r2SCAN+rVV10 gives rhombohedral NbNaCl6 (space group R3, #146) an E_f of -1.71 eV per atom.

PET-MAD, quasi-harmonic to first order, on a structure that the potential relaxed and DFT didn't gives monoclinic K4OBr2 (space group C2/m, #12) an average linear thermal expansion coefficient at 300 K (machine-learning potential) of 43.7 ppm/°C, a mean Grüneisen constant at 300 K using a machine-learned force field of 1.42 and a (∂P/∂T)_V at 300 K from a machine-learned interatomic potential of 1.92 MPa/K.

r2SCAN+rVV10 predicts that orthorhombic In3I2Cl (space group Cmcm, #63) has a CBM effective mass of 0.33 m_0.

r2SCAN+rVV10 gives tetragonal MgK2F4 (space group I4/mmm, #139) a static εr of 5.7.

r2SCAN+rVV10 gives CsIF2 (space group C2/m) an electric field gradient Vzz at the I site of 201.99 10²¹ V/m², an I quadrupolar asymmetry parameter ηQ of 0.00 and a highest ¹²⁷I NQR frequency of 1008.1 MHz.

optB86b-vdW predicts that orthorhombic PtBaTe2 (space group Cmcm, #63) has an E_f of -0.90 eV per atom.

r2SCAN predicts that Cs2Y2W3O13 (space group C2/c) has a mass per unit volume of 4.70 g/cm^3, an E_compound − E_competing phases of 100 meV per atom and a cohesive energy per atom of 6.24 eV per atom.

a calculation of effective masses (r2SCAN on HSE06's structure, without spin-orbit coupling) gives defect chalcopyrite Al2HgSe4 an effective hole mass mh* along the direction of smallest mass of 1.35 m_0, a maximum eigenvalue of the hole effective-mass tensor of 1.82 m_0, a VB1–VB2 splitting at the VBM of 0.00 eV, a minimum CB to CB+1 separation ΔE_min around the CBM of 1.63 eV, a minimum VB1–VB2 splitting over states near the VBM of 0.00 eV and a direction-averaged effective mass of electrons or holes, whichever is heavier (r2SCAN) of 1.63 m_0.

PBEsol predicts that LaCBr (space group C2/m) has an E_f of -1.10 eV per atom.

In experiments on RbBF4 (Pnma), the volume is 15.61 Å³/atom (diffraction). r2SCAN+rVV10 gives RbBF4 (space group I41/amd) a volume per atom of 16.3 Å^3/atom.

r2SCAN gives DyOsB2 (space group Pnma) an E_f of -0.65 eV per atom.

r2SCAN+D4 predicts that trigonal Zr3Te4S2 (space group P3m1, #156) has a mass per unit volume of 5.45 g/cm^3, an E_compound − E_competing phases of 12 meV per atom and a Fermi-level density of states of 0.11 per eV per atom.

PBEsol, harmonic gives rhombohedral CaNH (space group R3m, #160) a PBEsol frequency of the lowest zone-center optical mode (imaginary given as negative) of 208 cm-1, a highest zone-centre vibrational frequency in PBEsol neglecting LO–TO splitting of 3204 cm-1, a lowest cell-doubling zone-boundary phonon frequency from PBEsol (imaginary frequencies given as negative) of 106 cm-1, a GGA-PBEsol frequency of the leading phonon instability (negative, 0 if absent) of 0 cm-1, a maximum lattice vibrational frequency at the PBEsol level of 3219 cm-1 and a ⟨ωph⟩ from PBEsol of 711 cm-1.

r2SCAN gives trigonal Be2LaCaSi2 (space group P-3m1, #164) a volume per atom of 19.8 Å^3/atom.

r2SCAN gives Ca3V2O8 (space group C2/m) (remark: without LO-TO splitting) an ω_max(Γ) of 932 cm-1.

r2SCAN, for the best-conducting or the mean polarisation predicts that BaSrTl6 (space group P-6m2) has a lowest plasmon energy for the most conductive or the average polarisation of 9.56 eV.